Simulation summary

CdZnS2 (P3m1), -2% biaxial strain in the (11-20) plane by PBE (remark: without LO-TO splitting) => top zone-centre optical mode 318 1/cm
Pb₃Se₂Te (P3̄m1), biaxially strained by +1.5% in the (0001) plane by PW91 (remark: without LO-TO splitting) => top zone-centre optical mode 134 1/cm
γ-Si3N4 (Fd-3m) by PBE (remark: without LO-TO splitting) => top zone-centre optical mode 936 1/cm [experiment: Si3N4 (P63/m): highest zone-centre phonon 1047 cm⁻¹ (Raman)]
BeZnSe2 (P3m1) by PBEsol (remark: without LO-TO splitting) => top zone-centre optical mode 507 1/cm
CdSnO₃ (R3c) by PBEsol (remark: without LO-TO splitting) => top zone-centre optical mode 676 1/cm
ordered Mg₀.₂Hg₀.₈S (R3m) by MACE-MPA-0 (machine-learned potential) (remark: without LO-TO splitting) => top zone-centre optical mode 319 1/cm
zinc-blende ZnSe (F-43m) by LDA (remark: without LO-TO splitting) => top zone-centre optical mode 217 1/cm [experiment: highest zone-centre phonon 207 cm⁻¹ (zincblende, Raman scattering)]
TiTaRu₂ (Fm3̄m), at p = 12 GPa by r2SCAN (remark: without LO-TO splitting) => top zone-centre optical mode 243 1/cm
ZnSiO3 (R32) by rigid-ion Morse (force field) (remark: without LO-TO splitting) => top zone-centre optical mode 920 1/cm
ScInGa₂S₆ (R3) by SevenNet-0 (machine-learned potential) (remark: without LO-TO splitting) => top zone-centre optical mode 318 1/cm
Bi₂S₃ (R3̄m), biaxially strained by -1.5% in the (0001) plane by optB88-vdW (remark: without LO-TO splitting) => top zone-centre optical mode 261 1/cm
fluorite-type MgF₂ (Fm3̄m) by PBEsol (remark: without LO-TO splitting) => top zone-centre optical mode 392 1/cm [experiment: MgF2 (rutile, P42/mnm): highest zone-centre phonon 511.2 cm⁻¹ (single crystal, 300 K, Raman spectroscopy)]
Li₈HfO₆ (R3̄) by PBE (remark: without LO-TO splitting) => top zone-centre optical mode 663 1/cm
TiWCO (R3m) by PET-MAD-S 1.6 (machine-learned potential) (remark: without LO-TO splitting) => top zone-centre optical mode 688 1/cm
Mg₄ZrSiO₈ (C2/m) by PBE (remark: without LO-TO splitting) => top zone-centre optical mode 704 1/cm
tetragonal CsO₂ (I4/mmm) by LDA (remark: without LO-TO splitting) => top zone-centre optical mode 1204 1/cm [experiment: highest zone-centre phonon 1134 cm⁻¹ (powder, 295 K, Raman)]
B2 CoAl (Pm-3m), +1.5% uniaxial strain along [001] by PBEsol (remark: without LO-TO splitting) => top zone-centre optical mode 339 1/cm
CsBa₂AsCl₂ (P6̄m2) by MACE-MPA-0 (machine-learned potential) (remark: without LO-TO splitting) => top zone-centre optical mode 154 1/cm
γ-InSe (R3m), at 3 GPa by vdW-DF2 (remark: without LO-TO splitting) => top zone-centre optical mode 215 1/cm [experiment: InSe (gamma (layered), R3m) at ambient pressure: highest zone-centre phonon 227 cm⁻¹ (Raman)]
PtNiSi (F4̄3m), at p = 20 GPa by PBE (remark: without LO-TO splitting) => top zone-centre optical mode 318 1/cm
NiAu₄ (Im3̄m) by PET-OMat-S (machine-learned potential) (remark: without LO-TO splitting) => top zone-centre optical mode 261 1/cm
C15 ZrZn₂, at p = 7.5 GPa by optB88-vdW (remark: without LO-TO splitting) => top zone-centre optical mode 257 1/cm
ScNiSb (F4̄3m), constrained to the ScPtSb lattice by MACE-MPA-0 (machine-learned potential) (remark: without LO-TO splitting) => top zone-centre optical mode 174 1/cm
B2 InY (Pm-3m) by optB88-vdW (remark: without LO-TO splitting) => top zone-centre optical mode 123 1/cm